DFT results

With DFT (PBEsol), we obtain for K2 S7 Sb4 [C2/c] a calculated lowest direct bandgap of 1.349 eV.
With DFT (PBEsol), we obtain for Ge1 O2 Zn1 [P4mm] (on the lattice of SnGeO2) a calculated lowest direct bandgap of 2.107 eV.
Calculations on Ba1 Ge1 O6 Zr2 [Pmm2] with r2SCAN0 yield a calculated lowest direct bandgap of 5.621 eV.
With hybrid DFT (HSE06), we obtain for Cr1 O3 Y1 [R-3c] a calculated lowest direct bandgap of 4.577 eV and a maximum local spin moment of 2.830 μB. Experiment gives Cr1 O3 Y1 (orthorhombic perovskite, Pnma) an ordered moment of 2.45 μB (for Cr, 12 K, neutron powder diffraction).
Calculations on Al2 Ga2 In1 Sb5 [R3m] with DFT (r2SCAN) yield a calculated lowest direct bandgap of 0.259 eV.
Calculations on delafossite CuGaO2 with WC yield a calculated lowest direct bandgap of 1.610 eV. In experiments on CuGaO2 (Pna21), the optical gap is 1.47 eV (at an unstated temperature, by diffuse reflectance, on a powder).
With rev-vdW-DF2, we obtain for Ge4 S2 Se1 Te1 [Pm] (-2% uniaxial strain along [100]) a calculated lowest direct bandgap of 0.662 eV.
Calculations on Al5 As6 Ga1 [Pmm2] (-3% biaxial strain in the (001) plane) with PBE+D4 yield a calculated lowest direct bandgap of 1.502 eV.
Calculations on wurtzite GaN [P63mc] (+1% biaxial strain in the (0001) plane) with PBE0@PBE yield a calculated lowest direct bandgap of 3.742 eV. In experiments on unstrained GaN (P63mc), the band gap is 3.4 eV (bulk).
Calculations on SiGe2N4 [P21/m] (at 12 GPa) with HSE06@PBE yield a calculated lowest direct bandgap of 5.075 eV.
With DFT-LDA, we obtain for MoWS4 [P-6m2] a calculated lowest direct bandgap of 1.615 eV. As measured, Mo0.5W0.5S2 (alloy, P63/mmc) has a smallest direct gap of 1.86 eV (300 K, A exciton transition energy, exciton binding not added).
Calculations on HfSiC2 [Cm] with DFT (PBEsol) yield a calculated lowest direct bandgap of 0.741 eV.